formula & space group & case & experiment & functional & remark & result \\
\hline
V$_3$P & I$\bar{4}$, #82 & - & - & r2SCAN & - & Fermi velocity (RMS average) 1.36 10⁵ m/s \\
A15 Nb$_3$Ir & - & - & density 11.52 g/cm³ & r2SCAN & - & ρ$_{calc}$ 11.46 g cm⁻³; formation energy with respect to competing phases -115 meV atom⁻¹; atomisation energy per atom 7.09 eV atom⁻¹; DOS at the Fermi level 0.54 per eV per atom \\
KGaSnO$_4$ & Pna2$_1$, #33 & - & - & r2SCAN & - & ρ$_{calc}$ 4.14 g cm⁻³; formation energy with respect to competing phases 127 meV atom⁻¹; atomisation energy per atom 4.46 eV atom⁻¹ \\
ThPtAl & P-62m & - & - & r2SCAN & - & atomic volume 21.4 Å³ per atom \\
RbNaTiTe3 & Cmcm & - & - & HSE06 & - & calculated minimum direct band gap 1.33 eV \\
SbAsO$_4$ & Pnma, #62 & - & - & HSE06 & without LO-TO splitting & maximum zone-center phonon frequency (no LO-TO splitting) 913 cm^-1 \\
NaAlSe2 & I-42d & - & NaAlSe2 (C2/c): volume 24.88 Å³/atom (diffraction) & r²SCAN+rVV10 & - & atomic volume 25.6 Å³ per atom \\
BaCu & P6$_3$/mmc, #194 & - & - & r²SCAN+rVV10 & - & solar-weighted absorptance of a planar surface 41 %; −Re(ε)/Im(ε) at a wavelength of 633 nm 1.08; spectral reflectance at 633 nm 68 %; daylight transmittance at a film thickness of 10 nm 50 %; reflectance contrast between polarisations at 633 nm 12 points; median-to-maximum ratio of the plasma frequencies along the three principal axes 1 \\
elpasolite Cs$_2$NaYF$_6$ & - & - & - & DD-r²SCANH with spin-orbit coupling & - & calculated E$_{gap}$ 12.39 eV \\
MgHf$_2$S$_4$ & P2/m, #10 & - & - & r2SCAN & - & lowest plasma energy E$_p$ over electric-field directions 2.06 eV; solar-weighted absorptance of a planar surface 57 %; −Re(ε)/Im(ε) at a wavelength of 633 nm 0.00; spectral reflectance at 633 nm 19 %; daylight transmittance at a film thickness of 10 nm 89 %; reflectance contrast between polarisations at 633 nm 15 points \\
CrCl$_3$ & P6$_3$/mcm, #193 & - & CrCl3 (hexagonal): density 2.87 g/cm³ (298 K); CrCl3 (phase not stated): cohesive energy 3.19 eV per atom (heats of formation) & r²SCAN+rVV10 & - & ρ$_{calc}$ 2.83 g cm⁻³; formation energy with respect to competing phases 42 meV atom⁻¹; atomisation energy per atom 3.47 eV atom⁻¹ \\
LiCd$_2$AsI$_2$ & I$\bar{4}$m2, #119 & - & - & HSE06 & - & calculated E$_{gap}$ 1.92 eV \\
CaB2O4 & Pbcn & compare: structure & - & PBEsol & - & PBEsol band gap 5.24 eV \\
hafnium tin telluride (HfSnTe₄) & No. 31 & - & - & r²SCAN+rVV10 with independent particles and r²SCAN+rVV10's gap, where absorption reaches 1 per μm & by direct transitions alone, 0.38 eV above the indirect gap & photon energy at α = 1 × 10⁴ cm⁻¹ 0.91 eV \\
NaB2AsO6 & P-31c & - & - & HSE06 & - & calculated E$_{gap}$ 5.47 eV \\
Cs2BrCl5 & Pmc21 & - & - & r²SCAN+rVV10 & - & atomic volume 33.4 Å³ per atom \\